Simulation summary

(001)-oriented GdFeO3-type BiRhO₃ surface, d_slab = 5.3 Å by r2SCAN meta-GGA => theoretical band gap 0.64 eV [experimental value: bulk BiRhO3 (Pnma): band gap 1.3 eV (powder, diffuse reflectance)]
Y₄BSeS₂ in Cmmm by HSE06 hybrid DFT => theoretical band gap 0.00 eV
BaYPt₂P₂ in P-3m1 by HSE12s => theoretical band gap 0.00 eV
Sb₃SeS₂ in P1 by HSE06+D3(BJ) => theoretical band gap 0.00 eV
(11-20)-oriented ZrNb₃Al₂C₂ surface in P3m1, d_slab = 6.3 Å by DFT (PBEsol) => theoretical band gap 0.00 eV
Ga₃PAs₂ in Cmc2₁ by r2SCAN+SOC => theoretical band gap 1.11 eV
(110)-oriented NbRuNiAl surface in F-43m, d_slab = 4.3 Å by HSE06 hybrid DFT => theoretical band gap 0.00 eV
BaSr3Si8 in P-3m1 by HSE06 hybrid DFT => theoretical band gap 0.00 eV
BaO in P63/mmc, (10-10) surface, 3.9 Å film by HSE06 hybrid DFT => theoretical band gap 2.79 eV [experimental value: bulk BaO (rocksalt, Fm-3m): band gap 4.0 eV]
(11-20)-oriented Cs₂LiCrBr₆ surface in P-3m1, d_slab = 11.2 Å by r2SCAN meta-GGA => theoretical band gap 1.71 eV
(100)-oriented NbW₈ surface in I4/mmm, d_slab = 4.8 Å by HSE06 hybrid DFT => theoretical band gap 0.00 eV
InSb by LAK => theoretical band gap 0.27 eV [experimental value: band gap 0.17 eV (ZnS type, 298 K)]